Task: estimate the MS2 result for a Bi atom occupying a Pb lattice site (BiPb) (site 1 of 2) in Pb₄SnTe₅ (C2/m) (site fraction 1/12).
Answer: calculated largest spacing between adjacent energy levels near the Fermi level 0.458 eV and calculated HOMO-LUMO gap 0.000 eV
As measured, Pb0.8Sn0.2Te (alloy, Fm-3m) has a band gap of 0.21 eV (300 K, p-type, electrolyte contact, near-surface region, capacitance-voltage extrapolation).

Task: estimate the PBE0 result for In₅GaN₆ (Pmm2).
Answer: calculated largest spacing between adjacent energy levels near the Fermi level 0.317 eV and calculated HOMO-LUMO gap 0.317 eV

Q: What does HSE06@PBE give for a neutral O interstitial in CdBe4S3Se2 (Cm) (30-atom cell)?
A: The calculated largest spacing between adjacent energy levels near the Fermi level is 2.676 eV and the calculated HOMO-LUMO gap is 2.676 eV.

Q: What does LDA give for GaAl₂BP₄ (Pmm2)?
A: The calculated largest spacing between adjacent energy levels near the Fermi level is 0.675 eV and the calculated HOMO-LUMO gap is 0.675 eV.

Q: What does HSE06@PBE give for MgSn₂Br₆ (P3̄1m)?
A: The calculated largest spacing between adjacent energy levels near the Fermi level is 2.377 eV and the calculated HOMO-LUMO gap is 2.377 eV.

Q: What does HSE06@PBE give for a neutral Hf-on-Zr antisite (HfZr) in Hf₂ZrS₆ (R3̄) (periodic cell with 36 atoms)?
A: The calculated largest spacing between adjacent energy levels near the Fermi level is 1.734 eV and the calculated HOMO-LUMO gap is 1.734 eV.

Task: estimate the rev-vdW-DF2 result for ordered ZrS₀.₅Se₁.₅ (P3m1).
Answer: calculated largest spacing between adjacent energy levels near the Fermi level 0.232 eV and calculated HOMO-LUMO gap 0.232 eV

Task: estimate the r²SCAN result for Cd₂Hg₂ZnTe₅ (R3m).
Answer: calculated largest spacing between adjacent energy levels near the Fermi level 0.355 eV and calculated HOMO-LUMO gap 0.355 eV

Q: What does GGA-PBEsol give for a neutral Zr-on-Ti antisite (ZrTi) in ordered Zr₀.₅Ti₀.₅O₂ (I4̄m2) (-1% biaxial strain in the (001) plane, 30-atom supercell)?
A: The calculated largest spacing between adjacent energy levels near the Fermi level is 2.600 eV and the calculated HOMO-LUMO gap is 2.600 eV.
Experiment gives undoped Zr0.5Ti0.5O2 (alloy, Pbcn) a band gap of 3.65 eV (diffuse reflectance at room temperature).

Task: estimate the GGA-PBE result for LiCrAsBr (P3m1).
Answer: calculated largest spacing between adjacent energy levels near the Fermi level 0.491 eV and calculated HOMO-LUMO gap 0.491 eV

Task: estimate the HSE06@PBE result for a S atom occupying a Se lattice site (SSe) in zinc-blende beryllium selenide (site fraction 1/27).
Answer: calculated largest spacing between adjacent energy levels near the Fermi level 3.446 eV and calculated HOMO-LUMO gap 3.446 eV
As measured, undoped BeSe (adamantine, F-43m) has a band gap of 4.3 eV (300 K).

Q: What does mBJ give for Cd₄SSeTe₂ (R3m)?
A: The calculated largest spacing between adjacent energy levels near the Fermi level is 1.250 eV and the calculated HOMO-LUMO gap is 1.250 eV.

Task: estimate the PBE0@PBE result for a neutral N monovacancy (VN) (next to 2 Ge and 1 Si) in GeSiN₂O (P1) (periodic cell with 30 atoms) (remark: doubtful).
Answer: calculated largest spacing between adjacent energy levels near the Fermi level 2.048 eV

Q: What does PBE0 give for a N atom occupying an O lattice site (NO) (site 5 of 7) in Na₂Mn₃O₇ (P1̄) (site fraction 1/14) (remark: doubtful)?
A: The calculated largest spacing between adjacent energy levels near the Fermi level is 2.386 eV, the calculated HOMO-LUMO gap is 2.386 eV, the cell spin magnetic moment is 17 μ_B and the highest spin moment of any atom is 2.967 μ_B.

Q: What does GGA-PBEsol give for a S atom occupying a N lattice site (SN) in ordered Sc₀.₅Al₀.₅N (R3̄m) (site fraction 1/14)?
A: The calculated largest spacing between adjacent energy levels near the Fermi level is 0.758 eV and the calculated HOMO-LUMO gap is 0.000 eV.

Q: What does r²SCAN give for an As atom occupying a Ge lattice site (AsGe) in dicalcium germanide (Ca₂Ge) (Pnma) (12.5% As-doped)?
A: The calculated largest spacing between adjacent energy levels near the Fermi level is 0.682 eV and the calculated HOMO-LUMO gap is 0.000 eV.